compound; symmetry; system; theory; remark; result; measured
ferrous sulfate; No. 15; -; HSE06; -; "highest spin magnetic moment among all atomic sites 3.712 Bohr magnetons; median optical transition energy 13.50 eV"; FeSO4 (orthorhombic, Cmcm): ordered moment 4.1 μB (for Fe, 4.2 K)
Cu2CdSnO4; No. 5; -; PBEsol+D3(BJ); -; highest spin magnetic moment among all atomic sites 0.394 Bohr magnetons; -
Gd3SbO3; No. 12; external pressure of 10 GPa; HSE06; not the ground state; highest spin magnetic moment among all atomic sites 6.918 Bohr magnetons; -
dibarium ferrite; No. 123; +−+− spin arrangement; PBEsol; -; "highest spin magnetic moment among all atomic sites 3.252 Bohr magnetons; density of states within about 0.4 eV of the Fermi energy 0.359 states/eV per atom"; BaFeO2.5 (monoclinic vacancy-ordered perovskite, P21/c): ordered moment 4.2 μB (for Fe, 300 K, neutron powder diffraction)
NaMoIn2F6; P4/mmm; P4/mmm order with 67% unlike pairs; r2SCAN; -; "highest spin magnetic moment among all atomic sites 2.552 Bohr magnetons; ΔE relative to the Fm-3m configuration 64.41 meV per atom"; -
Li6TiFe5O12; No. 5; -; PBE+U; -; highest spin magnetic moment among all atomic sites 4.270 Bohr magnetons; -
UGa; No. 187; -; PBEsol; doubtful; highest spin magnetic moment among all atomic sites 0.384 Bohr magnetons; -
Cu2MnGeS4; No. 121; under biaxial strain of +2% in the (001) plane; HSE06; -; highest spin magnetic moment among all atomic sites 4.464 Bohr magnetons; unstrained Cu2MnGeS4 (Pmn21): ordered moment 4.3 μB (for Mn, neutron diffraction)
MgFeSn; No. 129; magnetic ordering: 90° spiral; WC; -; "highest spin magnetic moment among all atomic sites 2.087 Bohr magnetons; ΔE vs. the FM-start solution 56.52 meV per Fe atom"; -
CsCuIrCl6; No. 149; -; LDA; -; highest spin magnetic moment among all atomic sites 0.398 Bohr magnetons; -
MoMnPt4Al2; P4mm; -; PBEsol; -; highest spin magnetic moment among all atomic sites 3.610 Bohr magnetons; -
CsMnCl3; Pm-3m; +3% biaxial strain in the (001) plane; PBEsol; -; "highest spin magnetic moment among all atomic sites 4.336 Bohr magnetons; magnetocrystalline anisotropy K per atom (K > 0 for an easy axis) -0.005 meV per atom; MCA energy density (+ easy axis, − easy plane) -0.033 MJ/m³; μ_orb of the most magnetic element 0.004 Bohr magnetons; energy relative to the unstrained structure 8.440 meV per atom; mean in-plane stress σ∥ (positive = tensile) 1.768 GPa"; -
Mn2Ag2AsS6; No. 15; -; WC; doubtful: the cells may differ in a second way, such as a distortion that only some of them made, so their differences needn't come from the stated change; highest spin magnetic moment among all atomic sites 2.373 Bohr magnetons; -
manganese disulfide; No. 186; ↑↑↓↓; HSE06; -; highest spin magnetic moment among all atomic sites 3.385 Bohr magnetons; MnS2 (Pa-3): ordered moment 5 μB (for Mn, 4.2 K)
RbErS2; No. 166; -; HSE06; -; highest spin magnetic moment among all atomic sites 2.964 Bohr magnetons; -
GdAuOSe; No. 129; -; r2SCANh; -; highest spin magnetic moment among all atomic sites 6.781 Bohr magnetons; -
FrCrS2; No. 166; all spins aligned parallel; r2SCANh; -; highest spin magnetic moment among all atomic sites 2.887 Bohr magnetons; -
C12H14MnN4O14; P-1; at 0.5 GPa; r2SCAN+rVV10; -; highest spin magnetic moment among all atomic sites 4.010 Bohr magnetons; -
CrRuP; No. 62; -; PBEsol; -; "highest spin magnetic moment among all atomic sites 2.347 Bohr magnetons; median optical transition energy 1.467 eV"; -
triuranium octoxide; No. 65; +2.25% biaxial (010) strain at constant perpendicular cell length; HSE06; -; "highest spin magnetic moment among all atomic sites 0.854 Bohr magnetons; energy relative to the unstrained structure 20.75 meV per atom; mean in-plane stress σ∥ (positive = tensile) 9.251 GPa"; -
LaCuF6; No. 166; constrained to the AcCuF6 lattice; HSE06; -; highest spin magnetic moment among all atomic sites 1.215 Bohr magnetons; -
Ag2TlFeS4; No. 82; -; HSE06; -; highest spin magnetic moment among all atomic sites 3.853 Bohr magnetons; -
neptunium triiodide; No. 176; -; WC; not the ground state; highest spin magnetic moment among all atomic sites 3.858 Bohr magnetons; -
BaFeS2O8; No. 164; uniaxially strained by +1.5% along [0001], zero transverse strain; r2SCAN+rVV10; -; highest spin magnetic moment among all atomic sites 3.614 Bohr magnetons; -
manganese hexafluorotitanate; No. 2; under biaxial strain of -1% in the (010) plane; HSE06; -; highest spin magnetic moment among all atomic sites 4.424 Bohr magnetons; -
K3CeSb2S8; No. 14; -; PBEsol; -; highest spin magnetic moment among all atomic sites 0.878 Bohr magnetons; -
V2Ti2O7; No. 227; constrained to the Al2Ti2O7 lattice; PBEsol; doubtful: two programs disagree under PBEsol; highest spin magnetic moment among all atomic sites 1.496 Bohr magnetons; -
CsLiFeS2; Cmme; spins parallel; TASK; -; highest spin magnetic moment among all atomic sites 3.470 Bohr magnetons; -
copper sulfate; No. 82; constrained to the AgSO4 lattice; r2SCAN+SOC; -; "highest spin magnetic moment among all atomic sites 0.701 Bohr magnetons; highest atom-resolved orbital moment mL in absolute value 0.094 Bohr magnetons"; unstrained CuSO4 (CuSO4 type, Pnma): ordered moment 0.8 μB (for Cu, neutron diffraction)
MgFeC2O6; No. 148; -; PBEsol+SOC; -; "highest spin magnetic moment among all atomic sites 3.586 Bohr magnetons; highest atom-resolved orbital moment mL in absolute value 0.289 Bohr magnetons"; -
Cs4RhO4; No. 12; -; LDA; -; highest spin magnetic moment among all atomic sites 1.448 Bohr magnetons; -
Ag2VGaO4; No. 12; -; HSE06; -; highest spin magnetic moment among all atomic sites 1.804 Bohr magnetons; -